{"formula": "Ge2SiN4", "sg": "Fd-3m", "xc": "DFT-PBEsol", "volume [Å³/atom]": 9.4}
{"formula": "LaNi2Zn", "sg": "No. 194", "case": "biaxial ε_∥ = +2.4%, (0001) plane", "xc": "MACE-MPA-0 (machine-learned potential)", "volume [Å³/atom]": 17.0}
{"formula": "NaTa3O8", "sg": "No. 59", "case": "under uniaxial strain of -2.4% in the [010] direction", "xc": "DFT-PBEsol", "volume [Å³/atom]": 14.2, "lab value": "unstrained NaTa3O8 (Ibam): volume 11.05 Å³/atom (diffraction)"}
{"formula": "nevskite (bismuth monoselenide)", "case": "biaxial ε_∥ = -1.6%, (0001) plane", "xc": "PBE+D3(BJ)", "volume [Å³/atom]": 28.7, "lab value": "unstrained BiSe (Fm-3m): volume 26.87 Å³/atom (diffraction)"}
{"formula": "HfZrCrN3", "sg": "No. 44", "case": "at a pressure of 2 GPa", "xc": "SevenNet-l3i5 (machine-learned potential)", "volume [Å³/atom]": 10.9}
{"formula": "dihafnium sulfide (Hf2S)", "sg": "No. 194", "xc": "PET-MAD-S 1.6 (machine-learned potential)", "volume [Å³/atom]": 19.4}
{"formula": "VCo2NiSi2", "sg": "No. 11", "case": "under uniaxial strain of -1% in the [001] direction", "xc": "PET-OMat-S (machine-learned potential)", "volume [Å³/atom]": 11.5}
{"formula": "SrHfBi2Sb4", "sg": "No. 123", "case": "at a pressure of 1 GPa", "xc": "DFT-PBE", "volume [Å³/atom]": 28.2}
{"formula": "zincblende aluminum antimonide", "xc": "PW91", "volume [Å³/atom]": 30.2, "lab value": "volume 28.86 Å³/atom (diffraction)"}
{"formula": "ordered In0.5Ga0.5Sb", "sg": "No. 156", "xc": "PBEsol+D3", "volume [Å³/atom]": 31.5}
{"formula": "Ba2HgB2O6", "sg": "No. 166", "xc": "PBE+D3", "volume [Å³/atom]": 14.7}
{"formula": "Mo2Si5C7", "sg": "No. 160", "case": "at a pressure of 2 GPa", "xc": "GFN1-xTB (tight binding)", "volume [Å³/atom]": 11.9}